Calculations on ordered Cd₀.₅Zn₀.₅S (P4̄m2) with rSCAN (remark: doubtful: it includes the strain energy of another functional's geometry) yield a relative total energy (R3m phase taken as zero) of -14.61 meV per atom.
With PET-OMAD-S+D3(BJ) (machine-learned potential), we obtain for ordered W₀.₅Mo₀.₅S₂ (P6̄m2) (+2% strain along [112̄0], no Poisson relaxation) (remark: without LO-TO splitting) a top zone-centre optical mode of 460 cm-1.
Calculations on an isolated sheet of In₅GaSe₆ (ε_biax = -1.5% in plane) with r2SCAN yield an electron band mass of 0.20 m0.
Calculations on ScInN2 (Cm) (-2.4% uniaxial strain along [100]) with PBE yield a hole conductivity effective mass (directional harmonic mean) of 0.915 m0.
In the lab, unstrained MoTe2 (P63/mmc) shows a volume of 24.96 Å³/atom (diffraction). Calculations on 2H-molybdenum ditelluride (P6₃/mmc) (uniaxially strained by +1% along [112̄0]) with vdW-DF-cx yield an atomic volume of 25.6 Å³ per atom.
With non-SCC DFTB (tight binding), we obtain for silica (P6₂22) (uniaxially strained by -3% along [11̄00]) an energy relative to the unstrained structure of 4.403 meV per atom and a σ_uniaxial (tensile > 0) of -3.510 GPa.
With rSCAN, we obtain for TaWC2 (Pmm2) a calculated bandgap energy of 0.00 eV.
With r2SCAN, we obtain for Hf3Nb2O10 (I4/mmm) (-1.2% biaxial strain in the (001) plane) an atomic volume of 10.3 Å³ per atom.
With LDA, we obtain for W3GeSi5 (Fmm2) (at 12 GPa) a calculated bandgap energy of 0.00 eV.
Calculations on Cu₂CdSnO₄ (C2/m) (-2% biaxial strain parallel to (001)) with PET-MAD-S 1.6 (machine-learned potential) yield an energy relative to the unstrained structure of 8.209 meV per atom and a mean in-plane stress σ∥ (positive = tensile) of -4.636 GPa.
With HSE06, we obtain for ordered HfS₁.₅Se₀.₅ (P3m1) a calculated bandgap energy of 1.21 eV.
With GW (G0W0@PBE), we obtain for CdZnSeTe (P3m1) a calculated direct gap Eg,dir of 1.474 eV.
Calculations on FePtNi₆ (P4/mmm) with revPBE yield a magnetic moment of 0.88 μB per atom.
With HSE06@PBE, we obtain for Sn3SiC4 (P-43m) (-0.75% biaxial strain in the (001) plane) a calculated direct gap Eg,dir of 2.356 eV.
Calculations on ordered W₀.₅Mo₀.₅Se₁.₅Te₀.₅ (P3m1) (+1.6% biaxial strain parallel to (0001), zero out-of-plane strain) with HSE06@PBE yield a calculated bandgap energy of 1.04 eV.
Calculations on Ga2PCl (Pmn21) with PBE yield a ρ_calc of 4.042 g/cm3, a mean distance to the closest neighbouring atom of 2.391 Å, an a of 3.888 Å, a unit-cell parameter b of 8.550 Å, a unit-cell parameter c of 5.089 Å and an average first-shell bond length around the Ga site of 2.615 Å.
When ZnO (P63mc) is measured, the band gap is 3.2 eV (bulk). Calculations on wurtzite ZnO (P63mc) with GW (G0W0@LDA) yield a calculated bandgap energy of 2.40 eV.
With optB88-vdW, we obtain for Mg2Zn2S3Se (Amm2) (-2% biaxial strain in the (100) plane) a hole conductivity effective mass (directional harmonic mean) of 0.537 m0, an energy relative to the unstrained structure of 6.213 meV per atom and a mean in-plane stress σ∥ (positive = tensile) of -2.097 GPa.
Calculations on h-boron nitride (uniaxially strained by +2.4% along [112̄0]) with LDA yield an energy relative to the unstrained structure of 12.40 meV per atom and a σ_uniaxial (tensile > 0) of 19.96 GPa.
With PBEsol, we obtain for In₂CS (P3m1) (remark: doubtful) a ρ_calc of 5.517 g/cm3.
With PET-OMat-S (machine-learned potential), we obtain for Ti₂TaRh₆Pt₃ (Pmm2) a G_VRH of 139.5 GPa, a VRH-averaged elastic modulus E of 350.5 GPa, a Poisson's ratio (Voigt–Reuss–Hill average) of 0.256, a polycrystalline longitudinal elastic wave velocity vl of 5.535 km/s, a polycrystalline transverse sound velocity of 3.170 km/s and a Debye temperature from elastic wave velocities of 427.6 K.
With SevenNet-0 (machine-learned potential), we obtain for an isolated sheet of ordered MoTe₁.₅S₀.₅ (ε_biax = +4.8% in plane) an energy relative to the unstrained structure of 31.19 meV per atom and a mean in-plane stress (σxx + σyy)/2 (negative in compression) of 2.350 N/m.
With r2SCAN, we obtain for FeB-type YPt (Pnma) (uniaxially strained by +2.4% along [001]) an atomic volume of 22.2 Å³ per atom.
Calculations on TiNb3Ru4 (P4/mmm) (-3.6% biaxial strain in the (001) plane) with PBEsol yield a DOS within ~0.2 eV of EF of 1.014 states/eV per atom.